Simulation summary

monoclinic CoPt₄Pd₃Si₈ (space group #6), uniaxial [100] strain of +3.6% by DFT-r2SCAN -> lattice constant a 5.719 Å, lattice constant b 3.449 Å, lattice constant c 11.92 Å, density 9.765 g/cm³, mean distance to the nearest neighbour 2.391 Å, shortest distance from Si to its first shell of neighbours 2.303 Å
tetragonal Li₂SrTaNbO₇ (space group #107), uniaxial [001] strain of -1% by DFT-PBEsol -> lattice constant a 3.953 Å, lattice constant c 17.90 Å, density 5.786 g/cm³, mean distance to the nearest neighbour 2.026 Å, shortest distance from Li to its first shell of neighbours 2.044 Å, longest distance from Li to its first shell of neighbours 2.047 Å
KMgNiO6I (space group P312), +3.6% biaxial strain in the (0001) plane by DFT-r2SCAN -> lattice constant a 5.370 Å, lattice constant c 6.415 Å, density 3.575 g/cm³, mean distance to the nearest neighbour 2.053 Å, shortest distance from O to its first shell of neighbours 1.911 Å, longest distance from O to its first shell of neighbours 2.132 Å
BiSbSe3 (space group Cc), -1% biaxial strain in the (100) plane by DFT-PBE -> lattice constant a 10.96 Å, lattice constant b 7.884 Å, lattice constant c 7.241 Å, density 6.250 g/cm³, mean distance to the nearest neighbour 2.722 Å, shortest distance from Sb to its first shell of neighbours 2.677 Å
orthorhombic SrGa₂In₂ (space group #44), -1.6% (010) biaxial strain by DFT-PBE -> lattice constant a 4.520 Å, lattice constant b 4.964 Å, lattice constant c 11.44 Å, density 5.907 g/cm³, mean distance to the nearest neighbour 2.858 Å, shortest distance from In to its first shell of neighbours 2.660 Å
tetragonal Pt₃Cu₂Hg₃ (space group #99), -0.5% (001) biaxial strain by DFT-PBEsol -> lattice constant a 4.038 Å, lattice constant c 7.938 Å, density 16.86 g/cm³, mean distance to the nearest neighbour 2.723 Å, shortest distance from Hg to its first shell of neighbours 2.807 Å, longest distance from Hg to its first shell of neighbours 3.140 Å
monoclinic ordered Sn₀.₁₂₅Si₀.₃₇₅Ge₀.₅ (space group #8), +1.5% (100) biaxial strain by DFT-r2SCAN -> lattice constant a 14.97 Å, lattice constant b 4.060 Å, lattice constant c 7.056 Å, density 4.330 g/cm³, mean distance to the nearest neighbour 2.447 Å, shortest distance from Ge to its first shell of neighbours 2.414 Å
MoCoB (space group Pnma), +1% biaxial strain in the (010) plane by DFT-PBE -> lattice constant a 5.797 Å, lattice constant b 3.209 Å, lattice constant c 6.673 Å, density 8.867 g/cm³, mean distance to the nearest neighbour 2.177 Å, shortest distance from B to its first shell of neighbours 2.073 Å [measured: MoCoB (Pnma): a = 5.767, b = 3.251, c = 6.649 Å (diffraction, on the paper's own axes)]